Computed values

- CaBa₅ (space group P-62m, No. 189): HSE06 hybrid DFT density of states within about 0.4 eV of the Fermi level 1.449 states/eV per atom
- Pt₄SSe₂Te₅ (space group P3m1, No. 156), Va_Pt⁰ defect (site 2 of 4), 36 atoms per supercell, pure elements as reference: HSE06 hybrid DFT (remark: doubtful: it includes the strain energy of another functional's geometry) formation energy 2.33 eV
- SnSb₂Te₄ (space group R-3m, No. 166): HSE12s calculated widest gap near the Fermi level 0.492 eV, calculated gap between filled and empty levels 0.492 eV
- Pd₄Si, (101) film, thickness ~9 Å, Pt replacing the outermost Pd atoms: DFT (PBEsol) density of states within about 0.2 eV of the Fermi level 0.478 states/eV per atom
- (010) W₃Ti surface (space group Immm, No. 71), 4.4-Å-thick slab: DFT (PBEsol) surface energy 3.13 J/m2
- Al₄B₂N₂As₃P (space group P1, No. 1): r2SCAN meta-GGA hole mass (harmonic mean over directions) 0.369 m_e, energy of mixing from Al2BNP2 and Al2BNAs2 in the Cm structure -0.443 meV/atom
- (100) ScLaP surface (space group I4/mmm, No. 139), 4.2-Å-thick slab: r2SCAN meta-GGA surface energy 1.01 J/m2
- (100) Pd₈SbP₂ surface (space group C2/m, No. 12), 7.1-Å-thick slab: HSE06 hybrid DFT (remark: doubtful: it includes the strain energy of another functional's geometry) surface energy 1.09 J/m2
- AlGaAu₂Ca, (100) film, thickness ~8 Å, Zn replacing the outermost Al atoms: HSE06 hybrid DFT work function 3.70 eV
- Hf2GaC (space group R3m), Sn substituting for Ga, 1 in 7: optB88-vdW (remark: doubtful: it includes the strain energy of another functional's geometry) substitution energy 0.09 eV
- Al₃Pd₂Co (space group P4/mmm, No. 123), Au_Co defect, 1/4 substitution: r2SCAN meta-GGA density of states within about 0.4 eV of the Fermi level 0.314 states/eV per atom, spin polarisation near the Fermi level -13.83 %, largest spin moment on one atom 1.348 μB
- WCl₃Br (space group Immm, No. 71): HSE06+D3(BJ) calculated gap between filled and empty levels 1.105 eV
- CdK₂P₂O₇ (space group C2/c, No. 15), S_O defect (site 3 of 4), 1/14 substitution: SevenNet-l3i5+D3(BJ) (machine-learned potential) substitution energy 2.98 eV
- Ga₃AuSc₂ (space group P3m1, No. 156), Scᵢ⁰ defect, supercell of 36 atoms: DFT (PBEsol) density of states within about 0.4 eV of the Fermi level 0.425 states/eV per atom
- (11-20) ZnHg₃MgTe₅ surface (space group R3m, No. 160), 9.1-Å-thick slab: MACE-MPA-0+D3(BJ) (machine-learned potential) surface energy 0.30 J/m2
- ordered Cd₀.₆Hg₀.₄S (space group Imm2, No. 44): r2SCAN meta-GGA calculated band gap 0.69 eV
- KTe (space group P63/mmc), (11-20) surface, 8.3 Å film: HSE12 calculated smallest direct gap 1.844 eV
- In2AlNAs2 (space group I-4m2): MACE-MPA-0 (machine-learned potential) formation energy -0.12 eV/atom
- ZnHg₂STe₂ (space group P3m1, No. 156): Stillinger-Weber (force field) (remark: without LO-TO splitting) highest zone-center phonon 392 cm-1
- Ag₂SiSe₃ (space group P2₁/c, No. 14), Sb_Se defect (4-fold site), 1/12 substitution: DFT-LDA net spin moment of the cell 0.918 μB, largest spin moment on one atom 0.200 μB
- IrTa (space group Pmma, No. 51), Mg_Ir defect (site 1 of 2), 1/12 substitution: OFR2 substitution energy 2.16 eV
- Pt₇Co (space group Fm-3m, No. 225): DFT (PBEsol) bulk modulus 278 GPa
- wurtz-kesterite ZnLi₂GeSe₄, Br_Se defect (site 3 of 4), 1/16 substitution: r2SCAN+rVV10 calculated widest gap near the Fermi level 1.040 eV, calculated gap between filled and empty levels 0.672 eV [experimental value: undoped ZnLi2GeSe4 (Pc): band gap 2.5 eV (powder, diffuse reflectance)]
- Sn₃Ti₂S₆Se₄ (space group P3m1, No. 156), Se_S⁰ defect (site 4 of 6), 45 atoms per supercell, pure elements as reference: mBEEF (remark: doubtful: it includes the strain energy of another functional's geometry) formation energy 0.29 eV